Simulation summary

At the HISS+SOC level, monoclinic Al4GaP3As2 [Cm, No. 8] shows a calculated band gap of 2.19 eV.
At the HSE level, triclinic In5Al2Sb7 [P1, No. 1] shows a calculated widest gap near the Fermi level of 0.855 eV and a calculated gap between filled and empty levels of 0.855 eV.
At the DD-r2SCANH level, trigonal Ba5Nb4O15 [P-3m1, No. 164] shows a calculated widest gap near the Fermi level of 4.769 eV and a calculated gap between filled and empty levels of 4.769 eV. Experimentally, it has a band gap of 3.59 eV (powder, UV-vis diffuse reflectance).
According to MEAM (force field), hexagonal Co5Cu [P-6m2, No. 187] has a lowest optical phonon at the zone centre (negative if imaginary) of 68.84 cm⁻¹.
According to optB86b-vdW, a freestanding sheet of monoclinic MoVSe2Te2 [Pm, No. 6] (3L) has a net moment of 0.10 μB per atom.
According to r²SCAN, Co substituting for Cu in hexagonal YNi3Cu2 [P6/mmm, No. 191] (substitution level 1/12) (remark: doubtful) has a net spin moment of the cell of 4.124 μB.
According to PET-OMat-S (machine-learned potential), rhombohedral CdHgZn3Te5 [R3m, No. 160] has a volume of 32.3 Å³ per atom.
According to HSE, the neutral Mg vacancy (next to 2 In and 10 Mg) in tetragonal Mg8In [I4/mmm, No. 139] (supercell of 27 atoms) has a density of states within about 0.4 eV of the Fermi level of 0.380 states/eV per atom.
At the r²SCAN level, Sn substituting for Ga (12-fold site) in cubic Y4PtGa12 [Im-3m, No. 229] (substitution level 1/24) (remark: doubtful) shows a density of states within about 0.4 eV of the Fermi level of 0.275 states/eV per atom.
At the HISS level, tetragonal Rb4KF5 [I4/m, No. 87] shows a calculated band gap of 8.63 eV.
At the HISS level, the (010) surface of Ge5Si [P21/m] (8.0 Å film, hydrogen-capped) shows an electron affinity of 2.96 eV.
According to HSE, the (100) surface of BaNiAuP [P4/nmm] (5.8 Å film) has a density of states within about 0.2 eV of the Fermi level of 0.282 states/eV per atom.
At the SOGGA level, Se substituting for Te (site 3 of 4) in Mg3Cd3S2Te4 [P1] (1 in 12) shows a calculated widest gap near the Fermi level of 1.065 eV and a calculated gap between filled and empty levels of 1.065 eV.
According to SCAN, the neutral Na self-interstitial in orthorhombic NaBa2Ni3O6 [Fmmm, No. 69] (supercell of 24 atoms) has a net spin moment of the cell of 1 μB and a largest spin moment on one atom of 0.416 μB.
At the HSE level, Si substituting for Sb (next to 4 In) in orthorhombic In3Ga3As4Sb2 [Pmm2, No. 25] (substitution level 1/4) shows a substitution energy of 1.11 eV.
At the GGA-PBEsol level, a tetragonal In2GaP2Sb(100) slab [I-4m2, No. 119] (4.2 Å thick film) shows an ionization potential of 4.56 eV.
According to PET-OMAD-S (machine-learned potential), an orthorhombic In2S3(010) slab [Fddd, No. 70] (8.0 Å thick film) has a surface energy of 0.32 J/m².
According to HSEsol, a monoclinic Cd3HgS3Se(010) slab [Cm, No. 8] (10.4 Å thick film) has a calculated smallest direct gap of 2.128 eV.
According to WC, the neutral Ni vacancy (site 1 of 2) in trigonal Ni2AgCuAl6 [P3m1, No. 156] (vs. pure elements, 40 atoms/cell) (remark: doubtful: it includes the strain energy of another functional's geometry) has a defect formation energy of 1.96 eV.
According to optB88-vdW, rhombohedral Ti3Si5C8 [R3m, No. 160] has an energy of formation of -0.23 eV per atom.
According to GGA-PBEsol, B substituting for Ge in thortveitite-type In2Ge2O7 [C2/m, No. 12] (substitution level 1/6) has a net spin moment of the cell of 1 μB and a largest spin moment on one atom of 0.358 μB.
At the rev-vdW-DF2 level, monoclinic NbSn2PtTe4Se4 [P2/m, No. 10] shows an energy of formation of -0.30 eV per atom.
According to DFT-LDA, orthorhombic YSI [Pmmn, No. 59] (remark: doubtful: it includes the strain energy of another functional's geometry) has an energy of formation of -2.05 eV per atom.
According to GGA-PBEsol, a neutral Al-on-Ta antisite in TaIrAl [P-62m] (27-atom cell, from the pure elements) has a defect formation energy of -0.10 eV.
According to PET-MAD-S 1.6 (machine-learned potential), trigonal PdAuSnBi [P3m1, No. 156] has a bulk modulus of 78 GPa.
According to SCAN+rVV10, Bi substituting for Mn in NaCl-type MnN (substitution level 1/16) (remark: not the ground state; doubtful) has a net spin moment of the cell of 56.77 μB.
According to PET-MAD-S 1.6 (machine-learned potential), cubic Be3ZnTe4 [P-43m, No. 215] has a volume of 24.1 Å³ per atom.
At the HSE level, a monoclinic V2O3(100) slab [C2/m, No. 12] (19.9 Å thick film) shows a calculated band gap of 0.00 eV. In the lab, bulk V2O3 (C2/c) shows a band gap of 0.6 eV (at an unstated temperature).
According to r²SCAN, the neutral Nb vacancy (site 2 of 2) in trigonal Nb2WMoSe8 [P3m1, No. 156] (supercell of 36 atoms) has a density of states within about 0.4 eV of the Fermi level of 0.354 states/eV per atom.
According to r²SCAN, Ga substituting for Pt (site 3 of 3) in tetragonal Pt5Au [P4/mmm, No. 123] (substitution level 1/20) has a density of states within about 0.4 eV of the Fermi level of 1.107 states/eV per atom.
According to HSE, rock-salt InN [Fm-3m, No. 225] has a calculated widest gap near the Fermi level of 1.006 eV and a calculated gap between filled and empty levels of 1.006 eV. When InN (phase not stated) is measured, the band gap is 0.7 eV (approximate, revised value).
According to GGA-PBEsol, the neutral Nb vacancy in tetragonal NbMoO4 [I-4m2, No. 119] (supercell of 30 atoms) has a density of states within about 0.4 eV of the Fermi level of 0.407 states/eV per atom.